DFT results

## SnGeS3 (space group P21/c), on the r2SCAN+rVV10 structure
QSGW with the vertex results
computed VBM–CBM gap: 2.73 eV
lab value: band gap 2.23 eV

## BaV2O6·H2O (space group P212121, #19), r2SCAN-optimized structure
DD-RSH-CAM with spin-orbit coupling results
computed VBM–CBM gap: 6.82 eV